DFT results

formula  symmetry  functional  calculated Eg [eV]  measured
orthorhombic FNb3O7  No. 59  DFT-HSE06  4.3  FNb3O7 (Cmmm): band gap 3.39 eV (powder, UV-Vis diffuse reflectance)
AsGa  -  DFT-HSE06  1.3  band gap 1.42 eV (300 K, bulk)
monoclinic CaO16Sb8Zn3  No. 3  DFT-HSE06  3.5  -
orthorhombic CrS3Y  No. 62  DFT-HSE06  1.3  -
MgCo2O4  Imma  DFT-r2SCAN  0.3  -
Sr3Lu4O9  R32  DD-r2SCANH with spin-orbit coupling  5.8  -
Ag2ZnGeTe4  I-4  DFT-HSE06  0.9  -
triclinic C29H4  No. 2  DFT-HSE06  0.1  -
Zn2GeTe4  I-4  DFT-HSE06  1.0  -
Na2SO3  P-3  DFT-HSE06  6.4  -
AgAlSi2AsP3  P1  DFT-HSE06  1.8  -
cubic Au2S  No. 224  DFT-HSE06  2.8  -
orthorhombic InPS2Zn2  No. 44  DFT-HSE06  2.3  -
Hg2CdZnSe4  I-4  r2SCAN+rVV10  0.3  -
monoclinic CdMgSe4  No. 14  DFT-HSE06  1.8  -
tetragonal Be2GaGeIrRu  No. 99  DFT-HSE06  0.0  -
monoclinic Al2Mg3N4  No. 15  r2SCAN+rVV10  3.5  -
orthorhombic BBe2O6Ta  No. 72  DFT-HSE06  4.9  -
rhombohedral Ir4LaSb9Sn3  No. 146  DFT-HSE06  0.5  -
orthorhombic Ga2O4Sr  No. 62  DFT-HSE06  4.6  Ga2O4Sr (phase not stated): optical gap 4.7 eV (optical absorption)
rhombohedral ReTi2Zr6  No. 148  DFT-r2SCAN  0.0  -
orthorhombic Co2CuN5P2  No. 36  DFT-HSE06  3.1  -
tetragonal O8TiZr3  No. 121  DD-r2SCANH with spin-orbit coupling  5.6  -
BaGeSi  P21/m  DD-RSH-CAM with spin-orbit coupling  1.1  -